First-principles data

formula  space group  system  functional  remark  result  measured
ordered Hf₀.₅Zr₀.₅O₂  I4₁/a  -  SevenNet-0 (machine-learned potential)  -  energy of mixing ΔE_mix (reference states: HfO₂ and ZrO₂, both in space group P42/nmc) -1.414 meV per atom  -
Si3C  P3m1  neutral Si vacancy (site 8 of 9), 36-atom cell, C-rich  PET-MAD-S 1.6 (machine-learned potential)  -  formation energy -0.04 eV  -
Bi₂RuFeO₆ (bismuth ruthenium iron oxide)  R3  neutral vacant O site (4-fold site), 30-atom simulation cell  DFT-PBE  not the ground state; doubtful  near-Fermi-level density of states (DOS, window half-width ≈ 0.4 eV) 0.579 states/eV per atom; spin polarization near E_F 11.32 %; total spin magnetic moment of the cell 10.25 Bohr magnetons; largest atomic spin magnetic moment 3.452 Bohr magnetons  -
Ti₃CN₂  P-3m1  -  DFT-PBE  -  V/N 9.8 Å^3/atom  -
Cd₃SSe₂  Cmc2₁  -  GLLB-SC  -  direction-averaged hole mass m_h (harmonic mean) 0.342 mₑ  -
InSb (indium antimonide)  -  (110)-oriented slab, ~9 Å thick, outermost Sb replaced by As  HSE06@PBE  -  calculated direct band gap 1.081 eV  -
TaWSi₄ (tantalum tungsten silicide)  Cmmm  (100) slab, 4.6 Å thick film  DFT-PBEsol  -  mean NN distance 2.554 Å; film thickness t from the outermost nuclear positions 2.667 Å; separation of the closest pair of atoms 2.521 Å  -
ordered MoS₁.₅Se₀.₅  Cm  -  HSE06@PBE  -  calculated energy band gap 1.31 eV  MoS1.5Se0.5 (alloy, P63/mmc): optical gap = 1.79 eV (1 layer, photoluminescence)